DFT results

Within r²SCAN+rVV10, the Ba₂IrPtGa₂(101̄) surface (P2₁) is found to have an electron work function of 2.28 eV.

the Pa₃Bi(100) surface (I4/mmm) was studied in r²SCAN+rVV10, where its electron work function equals 3.58 eV.

the BaPt₃Al₄(102) surface (P4/mmm) was studied in r2SCAN, where its electron work function equals 3.47 eV.

Within r²SCAN+rVV10, the RaCuN(100) surface (P4₂/mmc) is found to have an electron work function of 2.04 eV.

The (112) surface of La2ON (I41/amd) was studied in r2SCAN, where its electron work function equals 2.95 eV.

the Y₂NiPt(111) surface (Fm3̄m) (no spin) was studied in r2SCAN, where its electron work function equals 3.00 eV.

the MgCoGa₂(110) surface (Pnma) (no spin) was studied in r2SCAN, where its electron work function equals 4.18 eV.

the rutile-type TaO₂(101) surface was studied in r2SCAN, where its electron work function equals 3.39 eV.

the CaRh₂P₂(103) surface (I4/mmm) was studied in r2SCAN, where its electron work function equals 3.66 eV.

the BaPdAl(101̄2) surface (P6₃/mmc) was studied in r2SCAN, where its electron work function equals 2.86 eV.

Within r2SCAN, the Tm₂AlSi₂(011) surface (Immm) is found to have an electron work function of 3.62 eV.

the LiCu(211) surface (Pm3̄m) was studied in r²SCAN+rVV10, where its electron work function equals 2.85 eV.

the bcc Th(211) surface was studied in r2SCAN, where its electron work function equals 3.15 eV. When Th (Fm-3m) is measured, the work function is 3.35 eV (Richardson T^2 equation, thermionic emission).

Within PBE, the ThBi₂(111) surface (P4/nmm) is found to have an electron work function of 4.00 eV.

Within r2SCAN, the Pt₂ZnAl(110) surface (Fm3̄m) is found to have an electron work function of 4.99 eV.

The (100) surface of AcTe (Fm-3m) was studied in r²SCAN+rVV10, where its electron work function equals 2.60 eV.

the Cs₂Pt₃Ge₂Si₂(001) surface (I222) was studied in r²SCAN+rVV10, where its electron work function equals 1.34 eV.

Within r²SCAN+rVV10, the cubic TaN(100) surface is found to have an electron work function of 2.95 eV. When TaN (phase not stated) is measured, the work function is 4.3 eV (film, approximate, gate metal).

The (010) surface of RhPtGe (Pnma) was studied in r2SCAN, where its electron work function equals 4.95 eV.

The (001) surface of LaFeSi (P4/nmm) (no spin) was studied in PBE, where its electron work function equals 2.35 eV. Experiment gives LaFeSi (P4/nmm) a work function of 3.2 eV (powder).

The (211) surface of Ba2PdAg (Fm-3m) was studied in r2SCAN, where its electron work function equals 2.21 eV.

The (112) surface of LaPt2Sn2 (P4/nmm) was studied in r2SCAN, where its electron work function equals 3.97 eV.

the L12 YIn₃(111) surface was studied in PBE, where its electron work function equals 3.91 eV.

The (001) surface of Hf2Au (I4/mmm) was studied in r²SCAN+rVV10, where its electron work function equals 4.58 eV.